First-principles data

Formula; Space group; Case; Functional; Remark; Result; experimental value
Fe3CoPdNi7; Pmm2, #25; biaxially strained by +1.5% in the (001) plane; EAM (force field); -; atomic volume 11.6 Å³ per atom; -
Hf4NbN5; I4/mmm, #139; biaxially strained by +4.5% in the (001) plane; PBEsol; -; atomic volume 12.0 Å³ per atom; -
ScNaInHg; P4/nmm, #129; -; PBE; -; B_0 49 GPa; -
TaNbO5; Cm, #8; applied [100]–[010] shear of +2.25%; PBE; -; "strain-induced change in total energy 0.530 meV/atom; τ 0.523 GPa"; -
Fe4CoNi3; P4mm, #99; biaxially strained by +1.2% in the (100) plane; PBEsol; -; "electronic density of states near the Fermi level (within about 0.2 eV) 1.010 states/eV per atom; degree of spin polarisation around E_F -46.62 %; largest local magnetic moment (spin contribution) 2.493 Bohr magnetons; strain-induced change in total energy 3.723 meV/atom; mean biaxial stress (tension positive) 4.859 GPa"; -
YAlO3; C2/m, #12; -; MACE-MPA-0 (machine-learned potential); without LO-TO splitting; top zone-centre optical mode 740 cm-1; -
TaGe2; P6222; -; LDA (VWN); -; electronic density of states near the Fermi level (within about 0.2 eV) 0.381 states/eV per atom; -
smithsonite (ZnCO3); R-3c; at 5 GPa; MACE-MPA-0 (machine-learned potential); -; atomic volume 9.5 Å³ per atom; ZnCO3 (R-3c) at ambient pressure: volume 9.39 Å³/atom (diffraction)
Sn; P4_32_12, #96; -; PBE+D3; -; E − E(diamond structure) 53.69 meV/atom; -
Ni6SiTe2; I4mm; -; PBEsol; -; calculated energy band gap 0.00 eV; -
Ba2TiSnO6; P4/mmm; -; TASK; -; calculated energy band gap 2.61 eV; -
HfSSe; P-3m1, #164; P-3m1-type order, 38% pairs of dissimilar atoms; PBE+D3(BJ); -; "mass per unit volume 7.009 g/cm3; mean distance to the closest neighbouring atom 2.579 angstrom; lattice parameter along the a axis 3.657 angstrom; unit-cell edge length c 23.69 angstrom"; -
W2MoN3; Imm2, #44; -; PBEsol; -; atomic volume 10.0 Å³ per atom; -
GaAlAs2; P3m1, #156; at p = 2 GPa; MS2; -; harmonic mean of the directional hole effective masses 0.208 m_e; -
KCoHfF7; Cmcm, #63; -; PBE+U; -; largest local magnetic moment (spin contribution) 2.800 Bohr magnetons; -
PbSiGe2; P3m1, #156; -; LDA; without LO-TO splitting; top zone-centre optical mode 367 cm-1; -
GeSiO4; P6_3, #173; -; r2SCAN; -; harmonic mean of the directional hole effective masses 2.132 m_e; -
LuGa2AlO6; R3, #146; R3-type order, 54% pairs of dissimilar atoms; PBE+D3; doubtful: it includes the strain energy of another functional's geometry; formation energy per atom -2.53 eV per atom; -
Cu2O; Pn-3m; +3% uniaxial strain along [111]; PET-MAD-S 1.6 (machine-learned potential); -; atomic volume 12.7 Å³ per atom; unstrained Cu2O (Pn-3m): volume 12.96 Å³/atom (diffraction)
NaBaLaTeO6; F-43m, #216; -; PBE; -; lowest zone-centre optic mode frequency (negative when imaginary) -208.3 cm-1; -
Al4Se3S; P3m1; +1.6% biaxial strain in the (0001) plane, other dimensions held; PBE+D3(BJ); -; "lowest zone-centre optic mode frequency (negative when imaginary) 22.85 cm-1; mean electronic dielectric constant ε_∞ 6.435; static refractive index n(0) averaged over directions 2.537"; -
Pd2CuPb; P-6m2, #187; at p = 4 GPa; r2SCAN+rVV10; -; electronic density of states near the Fermi level (within about 0.2 eV) 0.520 states/eV per atom; -
CoIrAl2; Fm-3m, #225; at the lattice parameters of LiIrAl2; PBE; -; magnetic moment 0.07 μB/atom; -
wurtzite BeTe; -; +1.5% biaxial (0001) strain at constant perpendicular cell length; PBE; -; "mean distance to the closest neighbouring atom 2.473 angstrom; smallest first-neighbour distance of tellurium 2.473 angstrom; longest center-to-vertex distance in the Te coordination polyhedron 2.478 angstrom"; -
Pb2TiRuO6; Pmm2, #25; +1.6% biaxial (001) strain at constant perpendicular cell length; vdW-DF-cx; -; largest local magnetic moment (spin contribution) 0.409 Bohr magnetons; -
orthorhombic tridymite (SiO2); C222_1, #20; under uniaxial strain of +3% in the [010] direction; PBE; -; m_e* 0.56 m_e; SiO2 (amorphous): electron mass 0.5 m_e (film, tunnelling effective mass, thermally grown thin oxide, Fowler-Nordheim tunnelling)
NiAs-type RhBi; -; -; PBE; -; "electronic density of states near the Fermi level (within about 0.2 eV) 0.664 states/eV per atom; average Fermi velocity 6.325 10⁵ m/s; ħω_p (directional average) 6.062 eV; ħω_p,ab 6.362 eV; Drude plasma energy ħω_p along the c axis 5.412 eV; product of resistivity and electron mean free path, averaged over directions 9.336 10⁻¹⁶ Ω m²"; -
CdZnSSe; P3m1, #156; -; MACE-MPA-0 (machine-learned potential); -; atomic volume 24.9 Å³ per atom; -
delta-NbN; -; at p = 12 GPa; rVV10; -; "electronic density of states near the Fermi level (within about 0.2 eV) 0.455 states/eV per atom; average Fermi velocity 8.433 10⁵ m/s"; -
Ge3Si; P3m1, #156; biaxially strained by -1.5% in the (0001) plane; PBEsol; -; atomic volume 21.6 Å³ per atom; -
Pb4MoWCr2O12; I4/mmm; -; LDA; not the ground state; atomic volume 11.8 Å³ per atom; -
In5P2As2Sb; Imm2; -; HSE06+D3(BJ); -; calculated minimum direct energy gap 0.547 eV; -